Task: estimate the r2SCAN result for Mg2CdZnO4 (I-42m) (+2.4% biaxial strain in the (001) plane, other dimensions held) (remark: without LO-TO splitting).
Answer: highest-frequency Γ mode without LO–TO splitting 497 cm^-1

Q: What does PBEsol give for SnNa2TeO6 (No. 148)?
A: The ΔH_f is -1.5 eV atom⁻¹.

Task: estimate the HSE06 result for Ag3AlGa2O6 (C2/m).
Answer: CBM effective mass 0.27 m_e

Task: estimate the HSE06 result for YGe2TaO8 (I-4).
Answer: calculated E_g 5.1 eV

Q: What does HSE06 give for Al3PAs2 (No. 186) (-3% uniaxial strain along [1-100], other dimensions held)?
A: The calculated min. direct gap is 2.750 eV.

Task: estimate the HSE06 result for Cd2Ca2AsS2Cl (No. 44) (on the lattice of Ca2Mg2AsS2Cl).
Answer: calculated E_g 1.7 eV

Task: estimate the PBEsol result for MgCa4Sr (No. 123) (remark: without LO-TO splitting).
Answer: highest-frequency Γ mode without LO–TO splitting 195 cm^-1

Task: estimate the PBEsol result for NaKRbP (No. 186).
Answer: ΔH_f -0.3 eV atom⁻¹

Task: estimate the r2SCAN result for Al3NAs2 (No. 119) (at 16 GPa).
Answer: calculated E_g 1.2 eV

Q: What does HSE06 give for Zn2BeCdO4 (No. 121)?
A: The calculated min. direct gap is 2.714 eV.

Task: estimate the rVV10 result for Ga4Te3Se (No. 156).
Answer: Voigt–Reuss–Hill shear modulus 14.72 GPa, modulus of elasticity (Hill average) 37.44 GPa, stiffness matrix element C11 68.57 GPa, stiffness matrix element C12 19.09 GPa, stiffness matrix element C13 11.91 GPa and stiffness matrix element C33 36.54 GPa

Q: What does r2SCAN give for Ga4S4TeSe (No. 44) (on the lattice of Al4S4TeSe) (remark: without LO-TO splitting)?
A: The highest-frequency Γ mode without LO–TO splitting is 394 cm^-1.

Q: What does rSCAN give for ScInN2 (P-4m2)?
A: The CBM effective mass is 0.28 m_e.

Q: What does r2SCAN+SOC give for TaNO (C2/m) (+1.2% biaxial strain in the (100) plane)?
A: The V/N is 14 A^3/atom.
In the lab, unstrained TaNO (C2/m) shows a volume of 13.51 Å³/atom (diffraction).

Task: estimate the r2SCAN result for NbAl4 (R-3m).
Answer: average DOS within approximately ±0.2 eV of the Fermi level 0.492 states/eV per atom, Drude plasma energy ħω_p averaged over directions 6.846 eV, in-plane Drude plasma frequency 7.576 eV, c-axis unscreened plasma energy 5.082 eV, direction-averaged ρλ 8.472 10⁻¹⁶ Ω m² and ρ_0λ within the basal plane 7.300 10⁻¹⁶ Ω m²

Task: estimate the rVV10 result for phosphonium bromide (No. 129) (+3% shear strain between [100] and [001]).
Answer: softest optical mode frequency at q = 0 (negative if unstable) 59.95 cm^-1

Q: What does r2SCAN give for CaMnCr4Se8 (F-43m) (-1% uniaxial strain along [111]) (remark: without LO-TO splitting)?
A: The highest-frequency Γ mode without LO–TO splitting is 288 cm^-1.

Task: estimate the HSE06 result for Ca2V2O7 (P-1) (+2% biaxial strain in the (001) plane, other dimensions held).
Answer: calculated min. direct gap 4.491 eV
When unstrained Ca2V2O7 (P-1) is measured, the band gap is 2.67 eV (powder, UV-visible absorption edge).

Q: What does r2SCAN give for dicobalt carbide (No. 58) (+2.4% uniaxial strain along [100], other dimensions held)?
A: The softest optical mode frequency at q = 0 (negative if unstable) is 121.1 cm^-1.

Q: What does N12-SX give for MoSrF6 (No. 149) (-0.8% biaxial strain in the (11-20) plane)?
A: The calculated E_g is 2.2 eV.

Task: estimate the PBEsol result for Pt4SiP (No. 166).
Answer: V/N 15 A^3/atom

Task: estimate the PBEsol result for Rh3Sc2Mg2 (No. 166).
Answer: softest optical mode frequency at q = 0 (negative if unstable) 98.04 cm^-1, phonon-limited basal-plane resistivity at 300 K 13.24 μΩ-cm, phonon resistivity ρ_ph parallel to c at T = 300 K 9.679 μΩ-cm, dimensionless electron–phonon coupling λ_el-ph 0.161 and mean free path l_e of conduction electrons at 300 K 14.94 nm

Task: estimate the HISS result for Ni4Pt2CoFe (No. 21).
Answer: V/N 13 A^3/atom

Task: estimate the r2SCAN result for Tl2SBr2Cl4 (No. 139).
Answer: CBM effective mass 0.49 m_e